L12 CrPt3 (space group Pm-3m), +1.5% (001) biaxial strain, out-of-plane dimension fixed by WC => net magnetic moment 0.66 μB per atom [lab value: unstrained CrPt3 (Cu3Au type, Pm-3m): saturation moment per atom = 0.545 μB (0 K, ordered state)]
Cu2MnNi (space group I4/mmm) by HSE06 hybrid DFT => net magnetic moment 1.23 μB per atom
O (space group P4_2/mnm), pressure: 3 GPa by mTASK => net magnetic moment 1.00 μB per atom
Hf3P4V (space group P3m1) by DFT-LDA => net magnetic moment 0.00 μB per atom
F6IrNa (space group R-3) by LDA+U => net magnetic moment 0.25 μB per atom
rhombohedral BiFeO3 (space group R3c), -0.5% uniaxial strain along [0001] by PBEsol+U => net magnetic moment 0.00 μB per atom [lab value: BiFeO3 (perovskite): saturation moment per atom = 0.01 μB (in a saturating field, 5 K, weak ferromagnetism of canted antiferromagnet, epitaxial film, SQUID magnetometry)]
MnO (space group Cmc21), -1% biaxial strain in the (001) plane by r2SCAN meta-GGA => net magnetic moment 0.00 μB per atom
AuInNi2 (space group P4/mmm), lattice parameters set to Pd2AuIn values by optPBE-vdW => net magnetic moment 0.00 μB per atom
CoRh5 (space group P4/mmm), pressure: 3 GPa by r2SCAN meta-GGA (remark: doubtful) => net magnetic moment 0.00 μB per atom
Heusler Co2ScSn, pressure: 5 GPa by OFR2 => net magnetic moment 0.26 μB per atom [lab value: Co2ScSn (Fm-3m) at ambient pressure: saturation moment per atom = 0.255 μB (at 4.2 or 5 K)]
inverse Heusler Fe2CoSi (space group F-43m) by revTPSS => net magnetic moment 1.24 μB per atom [lab value: saturation moment per atom = 1.248 μB (inverse Heusler Xa (Hg2CuTi type))]
CoCuPd8 (space group Cmmm) by GAM => net magnetic moment 0.44 μB per atom
Co4MoTa (space group F-43m), lattice parameters set to HfMoCo4 values by r2SCAN meta-GGA => net magnetic moment 1.25 μB per atom
Fe3TiZr2 (space group R-3m) by DFT (PBEsol) => net magnetic moment 0.46 μB per atom
GeRu (space group P6/mmm), lattice parameters set to FeGe values by r2SCAN meta-GGA => net magnetic moment 0.45 μB per atom
Gd3OSc (space group Pm-3m), (001) in-plane biaxial strain of +2.4% by DFT (PBEsol) (remark: not the ground state) => net magnetic moment 4.33 μB per atom